First-principles data

With DFT-PBEsol, we obtain for monoclinic ZnAl<sub>2</sub>SnN<sub>4</sub> (No. 6) a hole mass (harmonic mean over directions) of 0.493 m_e. Calculations on trigonal PbZnSeTe (No. 156) with PET-MAD-S 1.6 (machine-learned potential) yield a lowest optical phonon at the zone centre (negative if imaginary) of 27.38 cm⁻¹. With GW (G0W0 from LDA), we obtain for tetragonal InAlSb<sub>2</sub> (No. 115) a calculated band gap of 0.98 eV. Calculations on CsPbCl<sub>2</sub>Br perovskite (No. 123) with DFT-PBE yield a lowest optical phonon at the zone centre (negative if imaginary) of -26.35 cm⁻¹. With DFT-PBE, we obtain for monoclinic InGa<sub>3</sub>O<sub>6</sub> (No. 8) ((001) in-plane biaxial strain of +3%) an energy relative to the unstrained cell of 17.46 meV/atom and a mean in-plane stress, positive in tension of 7.838 GPa. With DFT-PBEsol, we obtain for hexagonal Y<sub>2</sub>ScAlO<sub>6</sub> (No. 187) a lattice constant a of 3.510 Å, a lattice constant c of 11.73 Å, a density of 4.586 g/cm³, a mean distance to the nearest neighbour of 2.009 Å, a shortest distance from Al to its first shell of neighbours of 1.791 Å and a longest distance from Al to its first shell of neighbours of 1.791 Å. Calculations on monoclinic CoPt<sub>5</sub>GeSi<sub>5</sub> (No. 6) with DFT-PBEsol (remark: doubtful: it includes the strain energy of another functional's geometry) yield a formation energy of -0.61 eV per atom. Calculations on Zr3VC4 (Pm-3m) (+2% biaxial strain in the (110) plane) with DFT-PBEsol yield a volume of 12.1 Å³ per atom. Experiment gives SrSnO3 (Pnma) at ambient pressure a volume of 13.07 Å³/atom (diffraction). With DFT (LDA), we obtain for cubic SrSnO3 (Pm-3m) (at 5 GPa) a volume of 12.8 Å³ per atom. With DFT (LDA), we obtain for orthorhombic TaW (No. 65) a lowest optical phonon at the zone centre (negative if imaginary) of 146.7 cm⁻¹. With optB88-vdW, we obtain for InAlO3 (R32) (+0.75% uniaxial strain along [0001]) a calculated smallest direct gap of 2.501 eV. Calculations on monoclinic Mg<sub>3</sub>Cd<sub>4</sub>SeTe<sub>6</sub> (No. 8) ((001) in-plane biaxial strain of +2%) with PBEsol+D3 yield an energy relative to the unstrained cell of 3.226 meV/atom and a mean in-plane stress, positive in tension of 0.805 GPa. Calculations on rhombohedral Ga<sub>4</sub>Al<sub>3</sub>PAs<sub>6</sub> (No. 160) (at 1.5 GPa) with CHGNet 0.3.0 (machine-learned potential) yield a volume of 22.4 Å³ per atom. With DFT-PBEsol, we obtain for orthorhombic GaAlPSb (No. 25) a transverse speed of sound in a polycrystal of 2.956 km/s and an elastic Debye temperature of 337.9 K. With DFT-PBE, we obtain for trigonal InVNAs (No. 156) a density of 5.666 g/cm³, a mean distance to the nearest neighbour of 2.269 Å, a lattice constant a of 3.179 Å, a lattice constant c of 8.526 Å and a mean distance from the V site to its 3 nearest neighbours of 1.876 Å. With DFT-PBEsol, we obtain for TiMoN2 (P4/mmm) a volume of 9.6 Å³ per atom. With LAK, we obtain for hexagonal Ta<sub>4</sub>WN<sub>5</sub> (No. 187) (+2% axial strain along [0001] at fixed cross-section) a density of states within about 0.2 eV of the Fermi level of 0.237 states/eV per atom. Experiment gives LaOF (R-3m) a volume of 15.96 Å³/atom (diffraction). With MACE-MPA-0 (machine-learned potential), we obtain for rhombohedral LaOF (No. 166) a volume of 16.1 Å³ per atom. In the lab, ReCl4 (P2/c) shows a = 6.362, b = 6.273, c = 12.165 Å (X-ray diffraction, on the paper's own axes). With PBE+D3(BJ), we obtain for beta-ReCl<sub>4</sub> (No. 13) a lattice constant a of 6.100 Å, a lattice constant c of 12.13 Å, a density of 4.533 g/cm³, a mean distance to the nearest neighbour of 2.338 Å, a β of the conventional cell of 96.42 ° and a shortest distance from Cl to its first shell of neighbours of 2.276 Å. With PBE+D3(BJ), we obtain for rhombohedral Ta<sub>2</sub>Mo<sub>2</sub>O<sub>11</sub> (No. 166) (at 4 GPa) a calculated band gap of 2.74 eV. As measured, unstrained Te (P3121) has a band gap of 0.33 eV. Calculations on trigonal Te ((10-10) in-plane biaxial strain of -0.75%) with HSE06+D3(BJ) yield a calculated band gap of 0.67 eV. As measured, GaP0.5As0.5 (alloy, F-43m) has a smallest direct gap of 2.04 eV (polycrystal, 1e+17 carriers per cm³, 300 K, electroreflectance). With HSE06@PBE, we obtain for orthorhombic Ga<sub>2</sub>PAs (No. 35) (-2% uniaxial strain parallel to [100]) a calculated smallest direct gap of 1.926 eV. With MACE-MPA-0 (machine-learned potential), we obtain for cubic CdCuAl<sub>4</sub>O<sub>8</sub> (No. 216) a shear modulus (Hill average) of 67.61 GPa, a Young's modulus (Hill average) of 178.8 GPa, an elastic constant C11 of 219.8 GPa, an elastic constant C12 of 141.9 GPa and an elastic constant C44 of 97.77 GPa. Calculations on CoNi2Cu2 (R3m) (+1.5% biaxial strain in the (0001) plane) with EAM (force field) yield an energy relative to the unstrained cell of 4.733 meV/atom and a mean in-plane stress, positive in tension of 4.263 GPa. With r2SCAN+rVV10, we obtain for orthorhombic WMo<sub>3</sub>N<sub>2</sub> (No. 44) ((100) in-plane biaxial strain of +1.6%) a volume of 12.3 Å³ per atom. Calculations on Li2NiMn3O8 (R-3m) (-1% biaxial strain in the (0001) plane) with DFT (r2SCAN) (remark: not the ground state; doubtful: it includes the strain energy of another functional's geometry) yield an energy relative to the unstrained cell of -1.909 meV/atom. Calculations on orthorhombic Ta<sub>2</sub>WMoC<sub>4</sub> (No. 38) ((010) in-plane biaxial strain of -3%) with DFT-PBEsol yield a volume of 10.2 Å³ per atom. With r2SCAN+D3(BJ), we obtain for orthorhombic InBPAs (No. 25) (remark: doubtful) a density of states within about 0.2 eV of the Fermi level of 0.035 states/eV per atom. Calculations on Ag2PbAsI (P3m1) with DFT-PBEsol yield a formation energy of -0.11 eV per atom. With DFT (r2SCAN), we obtain for orthorhombic Sr<sub>2</sub>HfPbO<sub>6</sub> (No. 25) a density of 7.512 g/cm³, a mean distance to the nearest neighbour of 2.188 Å, a lattice constant a of 4.159 Å, a lattice constant b of 8.324 Å, a lattice constant c of 4.194 Å and a mean distance from the Pb site to its 6 nearest neighbours of 2.109 Å. Calculations on a sheet of WMoS4 (-1% uniaxial strain in its plane, at right angles to a shortest lattice vector) with DFT-PBEsol yield a calculated band gap of 1.83 eV. With DFT-PBEsol, we obtain for cubic Mg<sub>3</sub>Sn (No. 221) a bulk modulus of 46 GPa.